DFT results

Task: estimate the rSCAN result for fluorite-type CoSi2 [No. 225].
Answer: volume 12.5 Å³/atom
Experiment gives CoSi2 (Fm-3m) a volume of 12.87 Å³/atom (diffraction).

Task: estimate the GGA-PBE result for a two-dimensional (2D) nanosheet of V2O5.
Answer: IP 8.81 eV

Task: estimate the GGA-PBEsol result for Sc4InN5 [R-3m] (+3.38% shear strain between [0001] and [1-100]).
Answer: harmonic mean of the directional hole effective masses 0.384 m0, strain energy per atom 4.969 meV atom⁻¹ and shearing stress 4.109 GPa

Q: What does rev-vdW-DF2 give for InAlN2 [No. 160]?
A: The calculated band gap is 0.72 eV.
When Al0.5In0.5N (alloy, wurtzite, P63mc) is measured, the optical gap is 2.56 eV (film, sputtered on sapphire, degenerate n-type 10^20-10^21 cm-3, Burstein-Moss shifted).

Q: What does CHGNet 0.3.0 (machine-learned potential) give for layered Li2MnO3 [C2/m] (-0.8% uniaxial strain along [010])?
A: The strain energy per atom is 0.233 meV atom⁻¹ and the axial stress under uniaxial loading (tensile positive) is -1.184 GPa.

Task: estimate the PET-OMat-S (machine-learned potential) result for ZrTi2GeO8 [Cm] (+3% shear strain between [100] and [010]).
Answer: strain energy per atom 1.041 meV atom⁻¹ and shearing stress 0.956 GPa

Task: estimate the GGA-PBE result for Cs4GaNbBr12 [No. 166] (constrained to the Cs4InNbBr12 lattice).
Answer: mean NN distance 2.810 Å and average distance from the Ga site to its 6 nearest neighbors 2.600 Å

Task: estimate the r²SCAN result for LuYIn2O6 [Imm2].
Answer: volume 13.2 Å³/atom

Q: What does GGA-PBE give for ZrNbSiGe [No. 25]?
A: The volume is 17.6 Å³/atom.

Q: What does MACE-MPA-0+D3(BJ) (machine-learned potential) give for Rb2AgInF6 [No. 225]?
A: The volume is 18.5 Å³/atom.

Q: What does r²SCAN give for α-Fe2O3 ((0001) plane strained biaxially by +4.5%, remaining dimensions unchanged) (remark: doubtful: the run may have ended in a false, metastable or unconverged electronic or spin state)?
A: The calculated band gap is 1.37 eV.
Measurements on unstrained Fe2O3 (hematite, R-3c) find a band gap of 2.2 eV (direct).

Task: estimate the PBE+D3(BJ) result for BiSb3Te6 [No. 6] (uniaxial strain ε = -3% along [010]).
Answer: maximum distance from Sb to its first-shell neighbors 3.197 Å and mean transverse strain ε_trans 0.959 %

Task: estimate the LDA result for MgZnSe2 [Cm] (-2.4% uniaxial strain along [001]).
Answer: average electron effective mass 0.13 m0

Q: What does LDA give for NbMoCN [No. 156] (uniaxial strain ε = +3% along [1-100])?
A: The average DOS within approximately ±0.2 eV of the Fermi level is 0.287 states/eV per atom.

Task: estimate the r²SCAN+D4 result for Ga2AlSb3 [No. 12] (+2% (001) biaxial strain).
Answer: average DOS within approximately ±0.2 eV of the Fermi level 0.337 states/eV per atom

Q: What does optB88-vdW give for face-centered cubic Hf?
A: The average DOS within approximately ±0.2 eV of the Fermi level is 1.481 states/eV per atom and the average band velocity magnitude at EF is 4.718 10⁵ m/s.

Task: estimate the GGA-PBEsol result for Ga3AlO6 [No. 146].
Answer: calculated band gap 3.29 eV
In experiments on Al0.5Ga1.5O3 (alloy, monoclinic beta, C2/m), the band gap is 5.15 eV (film, XPS energy loss onset).

Q: What does WC give for Al2PAs [No. 160]?
A: The harmonic mean of the directional hole effective masses is 0.270 m0.

Task: estimate the GGA-PBE result for a two-dimensional (2D) nanosheet of HfTiS2Se2.
Answer: work function φ 5.49 eV

Q: What does SevenNet-0 (machine-learned potential) give for TiRuIr2O8 [No. 35] (remark: without LO-TO splitting)?
A: The highest optical phonon frequency at Γ is 669 1/cm.

Task: estimate the WC result for Co5Cu [No. 189] (uniaxial [1-100] strain of +3.6%, laterally clamped).
Answer: average DOS within approximately ±0.2 eV of the Fermi level 0.777 states/eV per atom, spin polarisation near the Fermi level -59.30 % and largest single-site spin moment (m_max) 1.673 Bohr magnetons

Q: What does GGA-PBEsol give for SnSi2O6 [C2] (+1.5% uniaxial strain along [100])?
A: The maximum distance from O to its first-shell neighbors is 1.637 Å and the mean transverse strain ε_trans is -0.394 %.

Q: What does GGA-PBE give for Cd4S3Se [No. 160]?
A: The min. optical phonon freq. at Γ (imag. as negative) is 30.01 1/cm.

Task: estimate the PET-OMat-S (machine-learned potential) result for Ga3Al2P3Sb2 [No. 160].
Answer: volume 24.4 Å³/atom